r2SCAN run on Ge1 Na2 S4 Sr1 (space group I-42m), -1.5% uniaxial strain along [001] finished: a = 7.179 Å, c-axis length = 7.396 Å, D_calc = 2.914 g/cm³, ⟨dNN⟩ = 2.445 Å, shortest Ge–neighbor distance in the first coordination shell = 2.221 Å, first-shell Ge bond distance (max.) = 2.221 Å [lab value: unstrained Ge1 Na2 S4 Sr1 (trigonal, R3c): density 2.998 g/cm³ (calculated from X-ray cell)]
PBE+U run on Ba2 Co2 Cr1 F12 (space group P-1) finished: a = 5.434 Å, unit cell dimension b = 6.879 Å, c-axis length = 7.613 Å
PBE run on VTiNbO6 (space group Cm) finished: a = 14.52 Å, unit cell dimension b = 3.021 Å, c-axis length = 4.814 Å, D_calc = 4.527 g/cm³, ⟨dNN⟩ = 1.948 Å, conventional-cell β = 91.74 deg
r2SCAN run on Ba2 O9 Sr1 Ti3 (space group Cmmm), -1.2% uniaxial strain along [100] finished: a = 5.551 Å, unit cell dimension b = 16.87 Å, c-axis length = 3.982 Å, D_calc = 5.787 g/cm³, ⟨dNN⟩ = 2.135 Å, shortest Ba–neighbor distance in the first coordination shell = 2.776 Å
PBEsol run on rock salt NbC finished: a = 4.448 Å, D_calc = 7.921 g/cm³, ⟨dNN⟩ = 2.224 Å [lab value: a = 4.461 Å (γ, fcc (rock-salt)), density 7.82 g/cm³ (cubic, theoretical (fully dense))]
PBEsol run on Ru2 Ta1 Ti1 (space group Fm-3m) finished: a = 6.192 Å, D_calc = 12.05 g/cm³, ⟨dNN⟩ = 2.681 Å
PBEsol run on Cl2 I1 P1 Sc2, 2D sheet finished: a = 3.699 Å, unit cell dimension b = 7.214 Å, ⟨dNN⟩ = 2.573 Å, distance between the outermost atomic planes = 8.670 Å, shortest Cl–neighbor distance in the first coordination shell = 2.513 Å, first-shell Cl bond distance (max.) = 2.520 Å
PBEsol run on Ge5SiN8 (space group Pm) finished: a = 7.973 Å, unit cell dimension b = 3.054 Å, c-axis length = 7.988 Å, D_calc = 4.955 g/cm³, ⟨dNN⟩ = 1.807 Å, conventional-cell β = 119.9 deg
PBEsol run on N3 Nb2 Ta1 (space group P-6m2), +0.75% biaxial strain in the (0001) plane finished: a = 2.953 Å, c-axis length = 8.564 Å, D_calc = 10.49 g/cm³, ⟨dNN⟩ = 2.221 Å, shortest Ta–neighbor distance in the first coordination shell = 2.220 Å, first-shell Ta bond distance (max.) = 2.220 Å
PBEsol run on Hf1 Mo1 Se5 (space group I4mm), at 2 GPa finished: a = 6.719 Å, c-axis length = 11.68 Å, D_calc = 4.216 g/cm³, ⟨dNN⟩ = 2.367 Å, shortest Se–neighbor distance in the first coordination shell = 2.299 Å, first-shell Se bond distance (max.) = 2.494 Å
PBE run on Cs3 I9 Sb2 (space group P-3m1), +2.4% biaxial strain in the (0001) plane finished: a = 8.872 Å, c-axis length = 10.46 Å, D_calc = 4.157 g/cm³, ⟨dNN⟩ = 3.276 Å, shortest I–neighbor distance in the first coordination shell = 2.917 Å, first-shell I bond distance (max.) = 3.202 Å [lab value: unstrained Cs3 I9 Sb2 (P-3m1): a = 8.46, c = 10.398 Å (diffraction)]
PBE+D3(BJ) run on Mo3 Re1 S7 Se1 (space group P3m1), -1% biaxial strain in the (0001) plane finished: a = 3.137 Å, c-axis length = 24.20 Å, D_calc = 6.260 g/cm³, ⟨dNN⟩ = 2.405 Å, shortest Re–neighbor distance in the first coordination shell = 2.395 Å, first-shell Re bond distance (max.) = 2.397 Å